First-principles data

Experimentally, InBi (P4/nmm) has a thermal conductivity of 0.011 W/(cm K).
Task: estimate the PET-OMat-S (machine-learned potential) result for InBi (space group F-43m, cubic).
Answer: orientation-averaged phonon thermal conductivity at 300 K 5.184 W/(m K) and orientation-averaged phonon thermal conductivity at 300 K for isotopically pure material 5.186 W/(m K)

Q: What does PET-OMAD-S (machine-learned potential) give for stannite Cu2HgGeS4 (space group I-42m, tetragonal)?
A: The orientation-averaged phonon thermal conductivity at 300 K is 1.662 W/(m K), the phonon thermal conductivity perpendicular to the c-axis at 300 K is 1.846 W/(m K), the lattice thermal conductivity in the c direction at 300 K is 1.293 W/(m K) and the orientation-averaged phonon thermal conductivity at 300 K for isotopically pure material is 1.674 W/(m K).

Task: estimate the r2SCAN meta-GGA result for AgScO2 (space group P63/mmc, hexagonal).
Answer: orientation-averaged phonon thermal conductivity at 300 K 25.60 W/(m K), phonon thermal conductivity perpendicular to the c-axis at 300 K 21.34 W/(m K), lattice thermal conductivity in the c direction at 300 K 34.13 W/(m K) and orientation-averaged phonon thermal conductivity at 300 K for isotopically pure material 25.73 W/(m K)

Task: estimate the DFT (PBEsol) result for NaLiAl2O4 (space group R-3m, rhombohedral) (2/2 SL).
Answer: orientation-averaged phonon thermal conductivity at 300 K 16.97 W/(m K), phonon thermal conductivity perpendicular to the c-axis at 300 K 22.18 W/(m K), lattice thermal conductivity in the c direction at 300 K 6.547 W/(m K) and orientation-averaged phonon thermal conductivity at 300 K for isotopically pure material 17.30 W/(m K)

Task: estimate the DFT (PBEsol) result for Zr3SiO8 (space group I-42m) (remark: doubtful: two programs disagree under PBEsol).
Answer: orientation-averaged phonon thermal conductivity at 300 K 3.647 W/(m K), phonon thermal conductivity perpendicular to the c-axis at 300 K 3.902 W/(m K), lattice thermal conductivity in the c direction at 300 K 3.138 W/(m K) and orientation-averaged phonon thermal conductivity at 300 K for isotopically pure material 3.662 W/(m K)

Q: What does DFT (PBEsol) give for MgCN2 (space group R-3m, rhombohedral) (+2% (11-20) biaxial strain) (remark: doubtful: two programs disagree under PBEsol)?
A: The orientation-averaged phonon thermal conductivity at 300 K is 19.55 W/(m K), the lattice thermal conductivity in the c direction at 300 K is 24.42 W/(m K) and the orientation-averaged phonon thermal conductivity at 300 K for isotopically pure material is 20.15 W/(m K).

Task: estimate the PET-OMAD-S (machine-learned potential) result for GaAlO3 (space group R32, rhombohedral).
Answer: orientation-averaged phonon thermal conductivity at 300 K 13.73 W/(m K), phonon thermal conductivity perpendicular to the c-axis at 300 K 13.32 W/(m K), lattice thermal conductivity in the c direction at 300 K 14.56 W/(m K) and orientation-averaged phonon thermal conductivity at 300 K for isotopically pure material 13.83 W/(m K)

In the lab, SrCaF4 (alloy, Fm-3m) shows a thermal conductivity of 3.38 W/(m K) (295 K).
Q: What does DFT (PBEsol) give for SrCaF4 (space group P4/nmm, tetragonal) (2/2 SL)?
A: The orientation-averaged phonon thermal conductivity at 300 K is 4.213 W/(m K), the phonon thermal conductivity perpendicular to the c-axis at 300 K is 4.615 W/(m K), the lattice thermal conductivity in the c direction at 300 K is 3.410 W/(m K) and the orientation-averaged phonon thermal conductivity at 300 K for isotopically pure material is 4.219 W/(m K).

Task: estimate the r2SCAN meta-GGA result for zinc-blende SnGe.
Answer: orientation-averaged phonon thermal conductivity at 300 K 37.52 W/(m K) and orientation-averaged phonon thermal conductivity at 300 K for isotopically pure material 40.92 W/(m K)

Task: estimate the PET-OMat-S (machine-learned potential) result for GaAl2P2Sb (space group I-4m2) (at 3 GPa).
Answer: orientation-averaged phonon thermal conductivity at 300 K 21.61 W/(m K), phonon thermal conductivity perpendicular to the c-axis at 300 K 25.50 W/(m K) and orientation-averaged phonon thermal conductivity at 300 K for isotopically pure material 22.08 W/(m K)

Q: What does PET-OMAD-S (machine-learned potential) give for AuO (space group I41/a)?
A: The orientation-averaged phonon thermal conductivity at 300 K is 6.035 W/(m K), the phonon thermal conductivity perpendicular to the c-axis at 300 K is 5.584 W/(m K), the lattice thermal conductivity in the c direction at 300 K is 6.939 W/(m K) and the orientation-averaged phonon thermal conductivity at 300 K for isotopically pure material is 6.043 W/(m K).

Task: estimate the PET-MAD-S 1.6 (machine-learned potential) result for InAl3As4 (space group P-43m, cubic) (uniaxial strain ∥ [001]: +1.6%).
Answer: orientation-averaged phonon thermal conductivity at 300 K 27.82 W/(m K), phonon thermal conductivity perpendicular to the c-axis at 300 K 27.69 W/(m K), lattice thermal conductivity in the c direction at 300 K 28.08 W/(m K) and orientation-averaged phonon thermal conductivity at 300 K for isotopically pure material 27.89 W/(m K)

Q: What does PET-OMAD-S+D3(BJ) (machine-learned potential) give for tetragonal SiS2 (space group I-42d, tetragonal) (+0.8% (110) biaxial strain)?
A: The orientation-averaged phonon thermal conductivity at 300 K is 9.391 W/(m K), the phonon thermal conductivity perpendicular to the c-axis at 300 K is 8.017 W/(m K), the lattice thermal conductivity in the c direction at 300 K is 12.14 W/(m K) and the orientation-averaged phonon thermal conductivity at 300 K for isotopically pure material is 9.542 W/(m K).

In the lab, SnSe2 (P-3m1) shows a thermal conductivity of 0.9 W/(m K) (single crystal, along c, 300 K, laser flash) and a thermal conductivity of 6.9 W/(m K) (single crystal, in the basal plane, 300 K, laser flash).
Q: What does PET-OMAD-S+D3(BJ) (machine-learned potential) give for 1T-SnSe2 (remark: doubtful: it relaxed to a cell whose proportions differ from the given one's by over 8%)?
A: The orientation-averaged phonon thermal conductivity at 300 K is 5.989 W/(m K), the phonon thermal conductivity perpendicular to the c-axis at 300 K is 7.803 W/(m K), the lattice thermal conductivity in the c direction at 300 K is 2.363 W/(m K) and the orientation-averaged phonon thermal conductivity at 300 K for isotopically pure material is 6.177 W/(m K).

Task: estimate the PET-OMAD-S+D3(BJ) (machine-learned potential) result for inverse spinel Mg2SnO4 (space group Imma, orthorhombic).
Answer: orientation-averaged phonon thermal conductivity at 300 K 24.09 W/(m K) and orientation-averaged phonon thermal conductivity at 300 K for isotopically pure material 25.22 W/(m K)

Measurements on TiO2 (I41/amd) find a thermal conductivity of 13.9 W/(m K) (film, 345 nm, in the basal plane, 295 K, beam-offset time-domain thermoreflectance) and a thermal conductivity of 4.3 W/(m K) (film, 345 nm, along c, 295 K, time-domain thermoreflectance). Measurements on TiO2 (anatase, I41/amd) find a thermal conductivity of 5.7 W/(m K) (300 nm polycrystalline sputtered film, through-thickness, electrical conductivity below 3 S/m, pulsed light heating thermoreflectance).
Q: What does PET-MAD-S 1.6 (machine-learned potential) give for anatase TiO2 (-1% (100) biaxial strain)?
A: The orientation-averaged phonon thermal conductivity at 300 K is 8.464 W/(m K), the phonon thermal conductivity perpendicular to the c-axis at 300 K is 10.12 W/(m K), the lattice thermal conductivity in the c direction at 300 K is 5.150 W/(m K) and the orientation-averaged phonon thermal conductivity at 300 K for isotopically pure material is 8.487 W/(m K).

Task: estimate the PET-OMAD-S+D3(BJ) (machine-learned potential) result for AlBAs2 (space group P-4m2, tetragonal) (-1% (001) biaxial strain).
Answer: orientation-averaged phonon thermal conductivity at 300 K 76.64 W/(m K), phonon thermal conductivity perpendicular to the c-axis at 300 K 84.45 W/(m K), lattice thermal conductivity in the c direction at 300 K 61.04 W/(m K) and orientation-averaged phonon thermal conductivity at 300 K for isotopically pure material 77.54 W/(m K)

Experimentally, BN (F-43m) has a thermal conductivity of 7.4 W/(cm K) (zincblende).
Q: What does PET-OMat-S (machine-learned potential) give for BN (space group F-43m, cubic)?
A: The orientation-averaged phonon thermal conductivity at 300 K is 709.7 W/(m K) and the orientation-averaged phonon thermal conductivity at 300 K for isotopically pure material is 1459 W/(m K).

As measured, SnS2 (P-3m1) has a thermal conductivity of 3.45 W/(m K) (nanostructure, 16 nm, in the basal plane, 295 K, microfabricated thermoelectric measurement platform).
Task: estimate the r2SCAN meta-GGA result for SnS2 (space group I-42d, tetragonal).
Answer: orientation-averaged phonon thermal conductivity at 300 K 2.309 W/(m K), phonon thermal conductivity perpendicular to the c-axis at 300 K 1.862 W/(m K), lattice thermal conductivity in the c direction at 300 K 3.203 W/(m K) and orientation-averaged phonon thermal conductivity at 300 K for isotopically pure material 2.342 W/(m K)

Task: estimate the PET-MAD-S 1.6 (machine-learned potential) result for B3 BeTe.
Answer: orientation-averaged phonon thermal conductivity at 300 K 75.14 W/(m K) and orientation-averaged phonon thermal conductivity at 300 K for isotopically pure material 127.8 W/(m K)

In the lab, ZnS (F-43m) shows a thermal conductivity of 26.4 W/(m K) (zincblende, 273 K, natural mineral).
Task: estimate the r2SCAN meta-GGA result for zinc-blende ZnS (space group F-43m, cubic).
Answer: orientation-averaged phonon thermal conductivity at 300 K 35.23 W/(m K) and orientation-averaged phonon thermal conductivity at 300 K for isotopically pure material 39.78 W/(m K)

Task: estimate the PET-OMAD-S (machine-learned potential) result for Mg2SnSiN4 (space group I-42m, tetragonal) (10 GPa).
Answer: orientation-averaged phonon thermal conductivity at 300 K 53.34 W/(m K), phonon thermal conductivity perpendicular to the c-axis at 300 K 57.28 W/(m K), lattice thermal conductivity in the c direction at 300 K 45.46 W/(m K) and orientation-averaged phonon thermal conductivity at 300 K for isotopically pure material 59.80 W/(m K)

Task: estimate the DFT (PBEsol) result for SrCaO2 (space group P4/nmm, tetragonal) (2/2 SL).
Answer: orientation-averaged phonon thermal conductivity at 300 K 6.646 W/(m K), phonon thermal conductivity perpendicular to the c-axis at 300 K 7.035 W/(m K), lattice thermal conductivity in the c direction at 300 K 5.866 W/(m K) and orientation-averaged phonon thermal conductivity at 300 K for isotopically pure material 6.668 W/(m K)

Task: estimate the DFT (PBEsol) result for Cd2Zn5O7 (space group R3m, rhombohedral) (remark: doubtful: two programs disagree under PBEsol).
Answer: orientation-averaged phonon thermal conductivity at 300 K 10.42 W/(m K), phonon thermal conductivity perpendicular to the c-axis at 300 K 12.73 W/(m K), lattice thermal conductivity in the c direction at 300 K 5.789 W/(m K) and orientation-averaged phonon thermal conductivity at 300 K for isotopically pure material 10.95 W/(m K)

Task: estimate the r2SCAN meta-GGA result for LiCdSeI (space group R3m, rhombohedral).
Answer: orientation-averaged phonon thermal conductivity at 300 K 2.954 W/(m K), phonon thermal conductivity perpendicular to the c-axis at 300 K 3.436 W/(m K), lattice thermal conductivity in the c direction at 300 K 1.992 W/(m K) and orientation-averaged phonon thermal conductivity at 300 K for isotopically pure material 2.983 W/(m K)

In the lab, unstrained BP (F-43m) shows a thermal conductivity of 350 W/(m K) (300 K).
Q: What does PET-OMat-S (machine-learned potential) give for zinc-blende BP (space group F-43m) (-3% biaxial strain in the (110) plane)?
A: The orientation-averaged phonon thermal conductivity at 300 K is 552.2 W/(m K) and the orientation-averaged phonon thermal conductivity at 300 K for isotopically pure material is 630.3 W/(m K).

As measured, SiC (4H, P63mc) has a thermal conductivity of 4.9 W/(cm K), or 490 W/(m K) (very high purity, lightly n-type) and a thermal conductivity of 4.8 W/(cm K) (single crystal, 5e+15 carriers per cm³, in the basal plane, 298 K, n-type, steady-state temperature difference). As measured, SiC (4H, P63mc) at ambient pressure has a thermal conductivity of 345 W/(m K) (single crystal, along c, 300 K, semi-insulating).
Q: What does PET-OMAD-S (machine-learned potential) give for 4H-SiC (space group P63mc) (at 15 GPa)?
A: The orientation-averaged phonon thermal conductivity at 300 K is 641.1 W/(m K), the phonon thermal conductivity perpendicular to the c-axis at 300 K is 694.0 W/(m K), the lattice thermal conductivity in the c direction at 300 K is 535.3 W/(m K) and the orientation-averaged phonon thermal conductivity at 300 K for isotopically pure material is 740.6 W/(m K).

When AlSb (F-43m) is measured, the thermal conductivity is 0.56 W/(cm K) (zincblende, polycrystal, 300 K, large grain).
Q: What does r2SCAN meta-GGA give for zinc-blende AlSb?
A: The orientation-averaged phonon thermal conductivity at 300 K is 60.97 W/(m K) and the orientation-averaged phonon thermal conductivity at 300 K for isotopically pure material is 64.31 W/(m K).

Measurements on ZnTe (F-43m) find a thermal conductivity of 0.18 W/(cm K) (300 K, lattice part).
Task: estimate the DFT (PBEsol) result for sphalerite ZnTe.
Answer: orientation-averaged phonon thermal conductivity at 300 K 22.66 W/(m K) and orientation-averaged phonon thermal conductivity at 300 K for isotopically pure material 23.92 W/(m K)

Measurements on La2S3 (γ, Th3P4-defect structure, I-43d) find a thermal conductivity of 2.3 W/(m K).
Task: estimate the PET-OMat-S+D3(BJ) (machine-learned potential) result for La2S3 (space group C2/c, monoclinic).
Answer: orientation-averaged phonon thermal conductivity at 300 K 2.485 W/(m K) and orientation-averaged phonon thermal conductivity at 300 K for isotopically pure material 2.490 W/(m K)

Experimentally, KMgF3 (Pm-3m) has a thermal conductivity of 10 W/(m K) (295 K).
Q: What does DFT (PBEsol) give for perovskite KMgF3?
A: The orientation-averaged phonon thermal conductivity at 300 K is 5.710 W/(m K) and the orientation-averaged phonon thermal conductivity at 300 K for isotopically pure material is 5.756 W/(m K).

When AlN (P63mc) is measured, the thermal conductivity is 260 W/(m K) (substrate ceramic). When AlN (phase not stated) is measured, the thermal conductivity is 180 W/(m K) (ceramic, sintered with 8% Y2O3, yttrium aluminate second phase). When AlN (wurtzite, P63mc) is measured, the thermal conductivity is 2.85 W/(cm K), or 285 W/(m K) (300 K, highest measured value).
Task: estimate the PET-MAD-S 1.6+D3(BJ) (machine-learned potential) result for AlN (space group P42/mnm).
Answer: orientation-averaged phonon thermal conductivity at 300 K 214.5 W/(m K), phonon thermal conductivity perpendicular to the c-axis at 300 K 185.0 W/(m K), lattice thermal conductivity in the c direction at 300 K 273.6 W/(m K) and orientation-averaged phonon thermal conductivity at 300 K for isotopically pure material 214.7 W/(m K)